PBEsol gives PdNiCoRuSi8 (space group No. 160) a cell volume per atom of 14.1 Å3/atom.
PBEsol gives Zr4TaNbW2C8 (space group P-1) a cell volume per atom of 11.5 Å3/atom.
PBE+U gives TiZrSrBaO6 (space group No. 216) a cell volume per atom of 13.8 Å3/atom.
r²SCAN gives Ta2FeTiBa4O12 (space group No. 139) a cell volume per atom of 13.5 Å3/atom.
SevenNet-l3i5 (machine-learned potential) gives PbSnBa4O8 (space group No. 65) a cell volume per atom of 17.8 Å3/atom.
PBEsol predicts that NiPdSi2 (space group No. 26) has a cell volume per atom of 13.2 Å3/atom.
In experiments on TaC (Fm-3m), the volume is 11.04 Å³/atom (diffraction). AM05 gives WC-type tantalum(IV) carbide (space group No. 187) a cell volume per atom of 11.3 Å3/atom.
PBEsol gives ZrAuCsN2 (space group No. 115) a cell volume per atom of 21.3 Å3/atom.
Experimentally, SiO2 (P3121) has a volume of 12.55 Å³/atom (diffraction). MACE-MPA-0 (machine-learned potential) gives alpha-quartz SiO2 (space group P3121) a cell volume per atom of 13.4 Å3/atom.
PBE gives NbW2TiO8 (space group No. 47) a cell volume per atom of 11.3 Å3/atom.
PET-OMat-S (machine-learned potential) predicts that RuWO4 (space group No. 113) has a cell volume per atom of 11.3 Å3/atom.
SevenNet-l3i5 (machine-learned potential) gives MgCd3SSe3 (space group R3m) a cell volume per atom of 28.3 Å3/atom.
PET-OMat-S (machine-learned potential) predicts that SnGa (space group No. 119) has a cell volume per atom of 23.9 Å3/atom.
As measured, Rb2SnI6 (Fm-3m) has a volume of 43.36 Å³/atom (diffraction). PBE gives cubic vacancy-ordered double perovskite rubidium hexaiodostannate(IV) a cell volume per atom of 46.5 Å3/atom.
In the lab, Pd3La (Pm-3m) shows a volume of 18.98 Å³/atom (diffraction). PBE gives AuCu3-type Pd3La a cell volume per atom of 18.9 Å3/atom.
PBE predicts that Zn2MgBa3B3O9F3 (space group No. 146) has a cell volume per atom of 14.0 Å3/atom.
LDA predicts that Ni3Fe2 (space group No. 12) has a cell volume per atom of 10.3 Å3/atom.
In the lab, InAg3 (Pm-3m) shows a volume of 17.79 Å³/atom (diffraction). PET-MAD-S 1.6 (machine-learned potential) predicts that InAg3 (space group No. 187) has a cell volume per atom of 18.9 Å3/atom.
PET-OMAD-S (machine-learned potential) gives GaAl2B5N8 (space group Pm) a cell volume per atom of 7.7 Å3/atom.
SevenNet-0 (machine-learned potential) gives Ge2Sb2Se2TeS2 (space group No. 8) a cell volume per atom of 28.1 Å3/atom.
In experiments on ZrSiSe (P4/nmm), the volume is 18.30 Å³/atom (diffraction). PET-OMAD-S+D3(BJ) (machine-learned potential) gives ZrSiSe (zirconium silicon selenide) (space group No. 129) a cell volume per atom of 17.3 Å3/atom.
PET-OMAD-S (machine-learned potential) predicts that PtIr3 (space group No. 221) has a cell volume per atom of 14.3 Å3/atom.
When ZrB12 (Fm-3m) is measured, the volume is 7.81 Å³/atom (140 K, diffraction). PBEsol predicts that ZrB12 (zirconium dodecaboride) (space group No. 225) has a cell volume per atom of 7.7 Å3/atom.
As measured, WC (P-6m2) has a volume of 10.38 Å³/atom (300 K, diffraction). PET-OMat-S (machine-learned potential) predicts that WC (space group Fm-3m) has a cell volume per atom of 10.5 Å3/atom.